ZrTiSi4 (F222) / SevenNet-l3i5 (machine-learned potential) / cell volume per atom 15.3 Å³ per atom
B20 RhSn / MACE-MPA-0 (machine-learned potential) / cell volume per atom 17.4 Å³ per atom [lab value: volume 16.92 Å³/atom (diffraction)]
Hg2AsI (R3m) / DFT-PBEsol / cell volume per atom 33.4 Å³ per atom
MgCdTeSe (I212121) / DFT-PBEsol / cell volume per atom 30.3 Å³ per atom
ScInN2 (P4/mmm) / DFT-PBEsol / cell volume per atom 11.9 Å³ per atom
Pb3S2Se (P-3m1) / DFT-PBEsol / cell volume per atom 26.5 Å³ per atom
inverse Heusler Mn2RuSi / SevenNet-l3i5 (machine-learned potential) / cell volume per atom 12.2 Å³ per atom
Si4Ge3C (P-43m) / MACE-MPA-0 (machine-learned potential) / cell volume per atom 18.4 Å³ per atom
CdMgSTe (P3m1) / PET-OMat-S+D3(BJ) (machine-learned potential) / cell volume per atom 28.6 Å³ per atom
Ti3F6Br4Cl2 (C2/m) / PET-MAD-S 1.6+D3(BJ) (machine-learned potential) / cell volume per atom 23.8 Å³ per atom
InAlP2 (R3m) / DFT (LDA) / cell volume per atom 22.3 Å³ per atom
Al3GaN4 (Pm) / PET-MAD-S 1.6 (machine-learned potential) / cell volume per atom 10.7 Å³ per atom
MgCdSe2 (Cm) / DFT (LDA) / cell volume per atom 26.8 Å³ per atom
Al3P2As (Imm2) / PET-MAD-S 1.6 (machine-learned potential) / cell volume per atom 21.3 Å³ per atom
FeCu5PtNi (Amm2) / PET-OMat-S (machine-learned potential) / cell volume per atom 12.3 Å³ per atom
MgZn5S2Se3Te (Pm) / DFT-r2SCAN / cell volume per atom 23.1 Å³ per atom
MnFePdNi5 (Amm2) / DFT-PBE / cell volume per atom 11.9 Å³ per atom
Cd5STe4 (Cm) / DFT-PBE (remark: doubtful: it relaxed to a cell whose proportions differ from the given one's by over 8%) / cell volume per atom 33.8 Å³ per atom
GeSb2STe3 (R3m) / rev-vdW-DF2 / cell volume per atom 29.2 Å³ per atom
InGa3N4 (P-43m) / DFT-r2SCAN / cell volume per atom 12.3 Å³ per atom
SrSnO2 (P2_1/c) / SevenNet-l3i5+D3(BJ) (machine-learned potential) / cell volume per atom 17.1 Å³ per atom
Bi2BrI5 (Cm) / PET-OMat-S+D3(BJ) (machine-learned potential) / cell volume per atom 41.4 Å³ per atom
NiAs-type MnSb / DFT-PBE / cell volume per atom 20.3 Å³ per atom [lab value: volume 21.57 Å³/atom (diffraction)]
HfZrTiN3 (P3m1) / DFT-PBEsol / cell volume per atom 10.9 Å³ per atom